Calculated properties

We ran PET-OMat-S (machine-learned potential) on Mg2Cu (space group P63/mmc, #194) and found that its formation energy is -0.05 eV/atom. When Mg2Cu (Fddd) is measured, the formation enthalpy is -29 kJ/mol, or -0.099 eV per atom (by calorimetry).
We ran vdW-DF3-opt2 on V3Se2 (space group I4/mmm, #139) (remark: doubtful: it includes the strain energy of another functional's geometry) and found that its formation energy is -0.53 eV/atom.
We ran DFT-PBEsol on InAgCu2Sn8 (space group I4/mmm) and found that its formation energy is 0.03 eV/atom.
We ran DFT-HSE06 on AuNiSb (space group F-43m, #216) and found that its formation energy is -0.11 eV/atom.
We ran optPBE-vdW on Co3Si2 (space group R-3m, #166) and found that its formation energy is -0.32 eV/atom.
When ordered Cs0.75Rb0.25Br2 (space group Cm, #8) is calculated with DFT-HSE06, the formation energy is -1.36 eV/atom.
When K2CaTe2 (space group Ibam, #72) is calculated with PBEsol+D3(BJ) (remark: doubtful: it includes the strain energy of another functional's geometry), the formation energy is -1.14 eV/atom.
When Zr3FeO (space group Pm-3m) is calculated with SCAN+rVV10 (remark: not the ground state), the formation energy is -1.12 eV/atom.
We ran MACE-MPA-0 (machine-learned potential) on Co2B (space group I4/mcm) and found that its formation energy is -0.26 eV/atom.
We ran PET-OMat-S (machine-learned potential) on ordered CuNiAs0.5P0.5 (space group P4mm, #99) and found that its formation energy is -0.18 eV/atom.
When CaRu2O6 (space group P-31m, #162) is calculated with DFT-r2SCAN, the formation energy is -1.56 eV/atom.
We ran optB88-vdW on cadmium cyanamide (space group R-3m, #166) (remark: doubtful: it includes the strain energy of another functional's geometry) and found that its formation energy is -0.05 eV/atom.
We ran TM on ordered Li3As0.5Sb0.5 (space group P-6m2, #187) and found that its formation energy is -0.66 eV/atom.
We ran LAK on Pt7Cu (space group Fm-3m, #225) and found that its formation energy is -0.09 eV/atom.
When MgAu2S4 (space group I41/a, #88) is calculated with DFT-HSE06, the formation energy is -0.41 eV/atom.
We ran DFT-PBEsol on Sr2SnO2Se2 (space group C2/m) and found that its formation energy is -1.92 eV/atom.